Computed values

crystal	space group	case	theory	remark	result	expt.
rock-salt LiBr (100) surface	Fm-3m, no. 225	-	r2SCAN+rVV10	-	surface energy 0.25 J/m²	-
ZnAl2GeN4	I-42m	-	r2SCAN	-	shear modulus G 117 GPa; E 294 GPa	-
Li<sub>2</sub>PtSi<sub>3</sub>	P6<sub>3</sub>/mmc, no. 194	-	r2SCAN	-	compression modulus 116 GPa	-
ordered Ga<sub>0.25</sub>Al<sub>0.75</sub>Sb	P-43m, no. 215	-	r2SCAN+rVV10	-	volume per atom 29.0 Å³ per atom	-
CoFe<sub>5</sub>N<sub>6</sub>	C2, no. 5	-	r2SCAN	-	compression modulus 163 GPa	-
NaCuO<sub>2</sub> (021) surface	Cmcm, no. 63	-	r2SCAN+U	-	surface energy 1.35 J/m²	-
MgPt2Al	Fm-3m	(221) surface	r2SCAN	-	surface energy 1.34 J/m²	-
Ni<sub>7</sub>FeGe<sub>8</sub>Te<sub>8</sub>O<sub>48</sub>	P-3, no. 147	-	r2SCAN+U	-	magnetic moment per atom 0.03 μB/atom	-
Mg<sub>3</sub>Ge<sub>3</sub>V<sub>2</sub>O<sub>12</sub>	C2/m, no. 12	-	r2SCAN+U	-	magnetic moment per atom 0.00 μB/atom	-
Y<sub>2</sub>PbSnGe<sub>2</sub>	Pmmn, no. 59	-	r2SCAN	-	computed energy gap 0.00 eV	-
Mn<sub>10</sub>AlSi<sub>9</sub>N<sub>20</sub>	I-4, no. 82	neutral vacancy on the N sublattice	r2SCAN	-	vacancy-induced change in total magnetic moment 0.15 Bohr magnetons	-
AlSiSe	R-3m, no. 166	-	HSE06	-	computed energy gap 1.76 eV	-
Sc<sub>2</sub>Hf<sub>5</sub>O<sub>13</sub>	P-1, no. 2	-	r2SCAN+rVV10	-	compression modulus 228 GPa	-
CuCo<sub>4</sub>Pd<sub>2</sub>Te<sub>12</sub>	C2, no. 5	-	r2SCAN+rVV10	-	E<sub>f</sub> -0.20 eV/atom	-
Na<sub>4</sub>Zr<sub>4</sub>In<sub>3</sub>N<sub>2</sub>	P3m1, no. 156	-	r2SCAN+rVV10	-	compression modulus 43 GPa	-
orthorhombic Sr<sub>2</sub>Ge	-	-	r2SCAN	-	shear modulus G 18 GPa; E 45 GPa	-
Hf<sub>2</sub>O(AsO<sub>4</sub>)<sub>2</sub> (100) surface	Cmce, no. 64	-	r2SCAN	-	surface energy 0.58 J/m²	-
CrBO<sub>3</sub>	Pnma, no. 62	ion: O, by: vacancy, directions: 1	a search for hops corrected in HSE06 (with a learned potential, which alone relaxed some or all structures)	here with no correction for the supercell's size	activation energy for oxygen migration by the vacancy mechanism along the most favourable path, calculated with HSE06 1.66 eV	-
cubic LaAlO3	Pm-3m	-	HSE06	-	volume per atom 10.8 Å³ per atom	volume 11.11 Å³/atom (diffraction)
GdCu5In	R-3m	-	r2SCAN	-	crystal density 9.11 g cm⁻³; energy above the lowest-energy combination of other phases 11 meV per atom; cohesive energy (E<sub>coh</sub>) 3.92 eV/atom; density of states at the Fermi level 0.46 per eV per atom	-
Rb2ZnSiO4	I-4	-	r2SCAN+rVV10	-	crystal density 4.45 g cm⁻³; energy above the lowest-energy combination of other phases -33 meV per atom; cohesive energy (E<sub>coh</sub>) 4.78 eV/atom	-
VF<sub>2</sub>	Pnma, no. 62	-	r2SCAN	-	compression modulus 41 GPa	-
Mg<sub>3</sub>B<sub>2</sub>O<sub>2</sub>	R-3m, no. 166	-	r2SCAN	-	volume per atom 9.5 Å³ per atom	-
Ra<sub>3</sub>SiO<sub>5</sub>	I4/mcm, no. 140	interstitial O	r2SCAN	may include the filling of a band	E<sub>b</sub> of one added O atom -2.00 eV	-